DFT results

compound, space group, system, method, remark, result, measured
AgCsC2, P42/mmc, -, PET-OMAD-S (machine-learned potential), -, K_0 26 GPa, -
Sr2GeS3, C2/c, on the lattice of Sr2SnS3, optB88-vdW, -, m_e* 0.75 mₑ, -
Pd4Zn3Al, I4/mmm, -, WC, -, calculated energy band gap 0.00 eV, -
Cu3NiCo, Imm2, -, EAM (force field), -, lowest optical-branch frequency at the BZ center (negative for an imaginary mode) 96.80 cm⁻¹, -
Ru4ZrSc3, C2/m, -, HSE, doubtful: it includes the strain energy of another functional's geometry, heat of formation -0.79 eV/atom, -
V6Ti2Zr, C2/m, -, GGA-PBEsol, without LO-TO splitting, highest phonon wavenumber at q = 0 (without LO–TO splitting) 249 cm⁻¹, -
Ni3CoHf4Ge4, I-42m, -, PET-OMat-S (machine-learned potential), -, lowest optical-branch frequency at the BZ center (negative for an imaginary mode) 86.66 cm⁻¹, -
MoMnIrGe, F-43m, -, LDA, -, average volume per atom 13.3 Å3/atom, -
ε-FeSi, P213, -, HSE, -, calculated energy band gap 1.48 eV, band gap = 0.06 eV (electrical transport)
Al2Co8MoW, P3m1, -, LDA, -, density of states within about 0.4 eV of the Fermi energy 1.398 states/eV per atom; largest single-site spin moment (m_max) 0.000 μB, -
Ru2Si, Fm-3m, -, AM05, doubtful: it includes the strain energy of another functional's geometry, heat of formation -0.09 eV/atom, -
chalcopyrite AlCuSe2, -, +1% uniaxial strain along [001], SevenNet-l3i5 (machine-learned potential), -, average volume per atom 22.2 Å3/atom, unstrained AlCuSe2 (I-42d): volume = 21.54 Å³/atom (diffraction)